Calculated properties

With HSE06, we obtain for CdGaAsSe [R3m] a theoretical energy band gap of 1.0 eV.

In experiments on unstrained MoP (P-6m2), the volume is 14.35 Å³/atom (diffraction). With OFR2, we obtain for WC-type MoP (under biaxial strain of +0.5% in the (0001) plane) a cell volume per atom of 14 Å^3/atom.

With r²SCAN, we obtain for Na2TaBiO6 [R3] (under biaxial strain of -0.8% in the (0001) plane) a strain energy Es of 1.175 meV per atom and an average in-plane stress (σxx + σyy)/2 (tensile > 0) of -1.914 GPa.

With r²SCAN, we obtain for Ta6BSi2 [P-62m] a ρ of 13.86 g/cc, an avg. NN distance rNN of 2.546 Å, an a of 6.887 Å, a c lattice constant of 3.361 Å and an avg. 1NN shell distance (Ta site) of 2.762 Å.

With LDA, we obtain for HgAlSBr [P3m1] a bulk modulus K of 27 GPa.

Calculations on ordered Zr0.5Ti0.5Te2 [C2/m] with r2SCAN+D3(BJ) yield a DOS within ~0.2 eV of EF of 0.317 states/eV per atom.

With MACE-MPA-0 (machine-learned potential), we obtain for SrHg2Al2 [I4/mmm] a Voigt–Reuss–Hill shear modulus of 17.61 GPa, an E_VRH of 47.53 GPa, a C11 of 69.48 GPa, a C12 of 36.60 GPa, a C13 of 45.65 GPa and a C33 of 85.37 GPa.

Calculations on Ca2N2S [C2/c] with HSE06 yield a lowest zone-center optical phonon frequency (negative if imaginary) of 110.5 cm⁻¹.

With PBEsol, we obtain for Sc2Co3Pt [R-3m] (remark: without LO-TO splitting) a maximum zone-center phonon frequency (no LO-TO splitting) of 318 cm⁻¹.

Calculations on NiAuIn [Imma] (uniaxially strained by +1% along [010]) with HSE06 yield a lowest zone-center optical phonon frequency (negative if imaginary) of 28.73 cm⁻¹.

Measurements on Sr2CrNbO6 (Fm-3m) find a band gap of 2.36 eV (diffuse reflectance). With HSE06, we obtain for Sr2CrNbO6 [C2/m] (remark: not the ground state) a theoretical energy band gap of 3.3 eV.

With PET-MAD-S 1.6 (machine-learned potential), we obtain for GaAl4P2As3 [Imm2] a bulk modulus K of 71 GPa.